Simulation summary

formula & symmetry & theory & remark & result & measured \\
\hline
MgAs4 & P41212 & r2SCAN shifted to the HSE06 gap & - & refractive index for 589 nm light polarised normal to the c axis 4.06; refractive index nc at 589 nm 3.95 & - \\
C₁₃H₁₈N₂O₅ & P2₁ & r2SCAN+rVV10 shifted to the HSE06 gap & - & photon energy hν at the 1 per micron onset of direct absorption 4.71 eV; theoretical excess of the optical onset over the energy gap 0.02 eV; photon energy hν at the 10 per micron onset of direct absorption 4.75 eV; direct absorption coefficient at 589 nm 0.00 per μm; limiting efficiency of a 0.5-micrometre-thick solar cell based on the direct absorption spectrum 0.0 % & - \\
AgHgSI & Pmma & r2SCAN+rVV10 & - & average Bader volume of Ag 23.0 Å³; average Bader volume of Hg 24.1 Å³; average Bader volume of S 25.0 Å³; average Bader volume of I 42.1 Å³ & - \\
CaCu₄Zn₄ & I4/m & DFT-r2SCAN & - & g(EF) 0.37 per eV per atom & - \\
Li2HfZrRh2Ge2 & P-4m2 & r2SCAN shifted to the HSE06 gap & - & theoretical excess of the optical onset over the energy gap 0.47 eV; photon energy hν at the 10 per micron onset of direct absorption 2.55 eV; direct absorption coefficient at 589 nm 0.00 per μm; limiting efficiency of a 0.5-micrometre-thick solar cell based on the direct absorption spectrum 11.7 % & - \\
ordered Cs₁.₅K₀.₅Te & P4̄m2 & DFT-HSE06 & - & theoretical band-gap energy 2.5 eV & - \\
Ca₂PtGa₆ & P3̄m1 & DFT-r2SCAN & - & optical absorption per unit volume of a small spherical particle in water between 400 and 700 nm 15 μm²/μm³; optical absorption per unit volume of a small spherical particle in water between 700 and 1350 nm 3.5 μm²/μm³ & - \\
Nd5Ga3 & I4/mcm & DFT-r2SCAN & 4f levels left out & theoretical band-gap energy 0.0 eV & - \\
LiAg₃Cl₆ & Cmmm & DFT-r2SCAN & - & theoretical band-gap energy 0.0 eV & - \\
Sr₂Sc₂Sb₂S & I4/mmm & r2SCAN+rVV10 & - & site-resolved magnetic moment (Sr) 0.04 Bohr magnetons; site-resolved magnetic moment (Sc) 0.29 Bohr magnetons & - \\
BaPt2In2 & C2/c & DFT-r2SCAN & - & principal EFG component Vzz at the Ba site -13.0 ×10²¹ V/m²; barium electric field gradient (EFG) asymmetry parameter 0.82; magnitude of e²qQ/h at the Ba site 74.5 MHz; highest pure quadrupole resonance frequency of barium 41.2 MHz; principal EFG component Vzz at the In site 20.0 ×10²¹ V/m²; indium electric field gradient (EFG) asymmetry parameter 0.76 & - \\
Au₅Zn₄Sn & P4/mmm & DFT-r2SCAN & - & unscreened Drude ħω_p 7.25 eV; lowest bare plasma energy over all polarisations 6.79 eV; position of the lowest plasmon resonance 11.65 eV; quasi-static Q_LSPR (−ε1/ε2) at 633 nm 1.2; solar absorptance of an opaque sample 18 %; T_vis of a 10 nm film 17 % & - \\
Cu2NiGeO4 & P2/m & r2SCAN+U & - & distance between the nearest copper and oxygen atoms 1.84 Å; distance between the nearest germanium and oxygen atoms 1.86 Å; distance between the nearest nickel and oxygen atoms 2.04 Å & - \\
Y4Te3Se4 & C2/m & r2SCAN+rVV10 & - & nearest-neighbour Te–Te distance 2.78 Å; distance between the nearest yttrium and selenium atoms 2.80 Å; distance between the nearest yttrium and tellurium atoms 3.09 Å & - \\
SrY4Ag5 & P4/mmm & DFT-r2SCAN & - & optical absorption per unit volume of a small spherical particle in water between 400 and 700 nm 34 μm²/μm³; optical absorption per unit volume of a small spherical particle in water between 700 and 1350 nm 7.5 μm²/μm³ & - \\
Rb₃Sn₄Br₁₂ & Im3̄ & r2SCAN+rVV10 & - & ΔEf -1.2 eV atom⁻¹ & - \\
CsAlF4 & P-62m & r2SCAN shifted to the HSE06 gap & - & refractive index for 589 nm light polarised normal to the c axis 1.45; refractive index nc at 589 nm 1.46 & - \\
GaGeCl & Cmcm & r2SCAN + spin-orbit coupling & - & spin-splitting energy ΔE (VB) 0.00 meV; VB spin-splitting coefficient α 0.00 eV Å; spin splitting ΔCB 0.00 meV; coefficient α of the linear-in-k spin splitting in the conduction band 0.00 eV Å & - \\
Mn₃Cr₂Ti(PO₄)₆ & P1 & r2SCAN+U & - & ΔEf -2.4 eV atom⁻¹ & - \\
Rb₂SbCl₃F₂ & P1̄ & r2SCAN+rVV10 & - & cell volume per atom 25 A^3/atom & volume 26.12 Å³/atom (diffraction) \\
Y6SnP2S3 & C2/m & DFT-r2SCAN & - & N(EF) including spin-orbit coupling 0.29 per eV per atom & - \\
MgGa₄Al₄ & I4/mmm & DFT-r2SCAN & - & g(EF) 0.36 per eV per atom & - \\
LaMgZn2Si2 & P-3m1 & DFT-r2SCAN & - & average interband ε₂ between 800 and 2500 nm 21 & - \\
Li₂LaAtO₆ & R3̄ & r2SCAN shifted to the HSE06 gap & - & photon energy hν at the 1 per micron onset of direct absorption 3.28 eV; theoretical excess of the optical onset over the energy gap 0.23 eV; photon energy hν at the 10 per micron onset of direct absorption 3.80 eV; direct absorption coefficient at 589 nm 0.00 per μm; limiting efficiency of a 0.5-micrometre-thick solar cell based on the direct absorption spectrum 2.2 % & - \\